| Crystal | Symmetry | System | Functional | Remark | Result | experimental value |
|---|---|---|---|---|---|---|
| ZrSn₂S₄Se₂ | P3m1, No. 156 | - | PBE+D3(BJ) | - | a-axis lattice constant 3.699 Å; c-axis length 17.52 Å | - |
| indium metal | Im3̄m, No. 229 | silver at a substitutional site, on 1 of 32 sublattice sites | GGA-PBE | doubtful: it includes the strain energy of another functional's geometry | ΔE_sub 0.06 eV | - |
| ordered Ta₀.₅Nb₀.₅C | R3̄m, No. 166 | (010) facet, 7.9 Å slab | GGA-PBEsol | - | mean nearest-neighbour (NN) spacing 2.140 Å; z_max − z_min of the slab's atomic positions 6.293 Å; smallest interatomic separation 2.070 Å | - |
| Ni8Ge5Si3 | Pm | - | r²SCAN | - | mean atomic volume 12.8 Å^3/atom | - |
| orthorhombic copper diselenide | - | - | GGA-PBE | - | ρ_calc 6.121 g cm⁻³; mean nearest-neighbour (NN) spacing 2.440 Å; a-axis lattice constant 5.051 Å; unit-cell parameter b 6.252 Å; c-axis length 3.806 Å; average Se nearest-neighbor distance 2.374 Å | a = 5.023, b = 6.196, c = 3.747 Å (diffraction, on the paper's own axes) |
| Nb2WCN2 | P3m1 | - | GGA-PBEsol | - | DOS near EF (about ±0.4 eV) 0.178 states/eV per atom | - |
| Cd2ZnSeTe2 | P3m1 | (11-20) surface, 8.8 Å film | WC | - | EA 3.75 eV | - |
| ordered InAs₀.₇₅Sb₀.₂₅ | P3m1, No. 156 | (112̄0) facet, 4.4 Å slab | PBE+D3(BJ) | - | computed band gap Eg 1.76 eV | - |
| AlBN₂ | - | 2D sheet | GGA-PBEsol | - | computed band gap Eg 3.34 eV | - |
| ZnSiN2 | P3m1 | neutral Zn-on-Si antisite, 36-atom cell, from the pure elements | GGA-PBE | - | energy of formation 1.49 eV | - |
| zinc aluminum gallium selenide (ZnAlGaSe₄) | I4̄, No. 82 | - | GGA-PBE | - | computed band gap Eg 1.84 eV | - |
| rock-salt aluminium nitride | - | (110) facet, 10.0 Å slab | GGA-PBE | - | IP 4.52 eV | AlN (P63mc): ionisation energy 9.5 eV (air-exposed epitaxial film, unchanged after sputter and anneal, synchrotron ARUPS) |
| ordered As₂S₁.₅Se₁.₅ | Cm, No. 8 | - | LDA | doubtful | electron effective mass m* 0.16 m_e | - |
| SnGeSi14 | Amm2 | - | GGA-PBE | - | E_form 0.04 eV atom⁻¹ | - |
| GaAl₂N₂As | P2₁, No. 4 | (100) facet, 10.3 Å slab | HSE06@PBE | - | computed band gap Eg 2.29 eV | - |
| TaWN2 | P-6m2 | - | rev-vdW-DF2 | - | computed band gap Eg 0.00 eV | - |
| WMoO6 | Pmn21 | sheet, 2 layers | rev-vdW-DF2 | - | computed band gap Eg 1.20 eV | - |
| rutile MgF2 | P42/mnm | (100) surface, 11.7 Å film | GGA-PBEsol | - | EA 3.21 eV | - |
| MnSb2F12 | - | Sn substituting for Sb in a sheet, 16.7% Sn | r²SCAN | - | cell spin magnetic moment 14 μ_B; largest local spin magnetic moment μ_spin 4.204 μ_B | - |
| zirconium tungsten oxide (Zr₃WO₈) | P1, No. 1 | - | GGA-PBE | - | ρ_calc 6.962 g cm⁻³; mean nearest-neighbour (NN) spacing 2.068 Å; a-axis lattice constant 5.127 Å; unit-cell parameter b 5.186 Å; c-axis length 5.347 Å; average distance d_avg from Zr to the 7 nearest atoms 2.172 Å | - |
| Mg3Cd2Zn3Se8 | Cmm2 | neutral Mg vacancy (site 2 of 2), 32-atom cell | mBJ | doubtful: the moment doesn't fit the electron count, so bands are partly filled on this k-mesh | cell spin magnetic moment 0.601 μ_B; largest local spin magnetic moment μ_spin 0.093 μ_B | - |
| boron nitride | P6̄m2, No. 187 | 2D sheet, 1L | optB88-vdW | - | IP 6.00 eV | - |
| ordered In₀.₇₅Al₀.₂₅P₀.₅As₀.₅ | R3m, No. 160 | germanium substituting for phosphorus (next to 1 Al and 3 In), Ge doping level: 12.5% | AM05 | doubtful: the moment doesn't fit the electron count, so bands are partly filled on this k-mesh | cell spin magnetic moment 0.528 μ_B; largest local spin magnetic moment μ_spin 0.135 μ_B | - |
| titanium vanadium germanide (TiVGe₄) | F222, No. 22 | (110) facet, 4.3 Å slab | rSCAN | - | DOS near EF (about ±0.2 eV) 0.415 states/eV per atom | - |